B1 CeN by BLYP → volume 17 Å3/atom [measured: volume = 15.73 Å³/atom (diffraction)]
rock-salt SrSe (Fm-3m) by rVV10 → volume 31 Å3/atom [measured: volume = 30.23 Å³/atom (diffraction)]
MgCu2-type CeAl2 by MS2 → volume 21 Å3/atom [measured: volume = 21.74 Å³/atom (diffraction)]
Ba2CoWO6 (Fm-3m) by RPBE → volume 14 Å3/atom [measured: volume = 13.33 Å³/atom (diffraction)]
tetragonal PbTiO3 (P4mm, #99) by rVV10 → volume 14 Å3/atom [measured: volume = 12.68 Å³/atom (298 K, diffraction)]
Pb4Ga4GeS12 (P-42_1c, #114) by BEEF-vdW → volume 25 Å3/atom [measured: volume = 23.43 Å³/atom (293 K, diffraction)]
beta-K3AlF6 (I4/m) by r²SCAN → volume 15 Å3/atom
C14 TaMn2 by HSE06 → volume 16 Å3/atom [measured: volume = 13.26 Å³/atom (diffraction)]
tetragonal AgInS2 by optB86b-vdW → volume 25 Å3/atom [measured: volume = 24.16 Å³/atom (diffraction)]
chromite (FeCr2O4) by GGA-PBEsol → volume 10 Å3/atom [measured: volume = 10.50 Å³/atom (diffraction)]
Y-211 (BaY2CuO5) by HSE06+D3 → volume 13 Å3/atom [measured: volume = 13.65 Å³/atom (diffraction)]
Cs2PdSe8 (I4_1/acd, #142) by HSE06 → volume 36 Å3/atom
orthorhombic ZnSiN2 by HSE06+D3 → volume 10 Å3/atom
CaTaO2N (Pmc21) by BEEF-vdW → volume 13 Å3/atom
chiolite Na5Al3F14 by rVV10 → volume 12 Å3/atom [measured: volume = 11.63 Å³/atom (diffraction)]
MnP-type PtGe (Pnma) by MACE-MPA-0 (a learned potential that was trained on PBE), at its own relaxed structure and not DFT's → volume 17 Å3/atom [measured: volume = 16.14 Å³/atom (diffraction)]